1. MgGeIn2Sb2O8 (space group Cm): GAM (remark: doubtful: it includes the strain energy of another functional's geometry) ΔE_f -1.29 eV/atom
2. Sc3Ni4Zn2 (space group C2/m): r2SCAN+rVV10 ΔE_f -0.40 eV/atom
3. La2PdCuSi4 (space group Amm2): MS-B86bl (remark: doubtful: it includes the strain energy of another functional's geometry) ΔE_f -0.74 eV/atom
4. ZnAl4As4Se (space group R3m): SG4 ΔE_f -0.41 eV/atom
5. In4PAs3 (space group Amm2): rSCAN ΔE_f -0.38 eV/atom
6. MgScAl6 (space group P4/mmm): DFT (r2SCAN) ΔE_f -0.22 eV/atom
7. ZnTaVO6 (space group Cm): RPA@r2SCAN ΔE_f -2.43 eV/atom
8. BiSbSe3 (space group C2/m): DFT (LDA) (remark: doubtful: it includes the strain energy of another functional's geometry) ΔE_f 0.00 eV/atom
9. Pd2Co3In3 (space group P-62m): rev-vdW-DF2 (remark: doubtful: it includes the strain energy of another functional's geometry) ΔE_f 0.07 eV/atom
10. PdS (space group P63/mmc): MACE-MPA-0 (machine-learned potential) ΔE_f -0.16 eV/atom; vs experiment: PdS (P42/m): formation enthalpy = -75 kJ/mol (298 K, thermochemical tables)
11. Ga8Se5S3 (space group P3m1): r2SCAN+D3(BJ) ΔE_f -0.73 eV/atom
12. Ca2Y3TiO8 (space group Cm): DFT (r2SCAN) ΔE_f -3.54 eV/atom
13. TiSSe4O12 (space group P-1): LAK (remark: doubtful: it includes the strain energy of another functional's geometry) ΔE_f -1.10 eV/atom
14. SrNb2O6 (space group Pmma): vdW-DF2 (remark: doubtful: it includes the strain energy of another functional's geometry) ΔE_f -3.17 eV/atom
15. Sc4CoAg3 (space group P4/mmm): PET-OMat-S (machine-learned potential) ΔE_f -0.30 eV/atom
16. BaSrMg2Zn2N4 (space group Amm2): DFT (r2SCAN) ΔE_f -0.32 eV/atom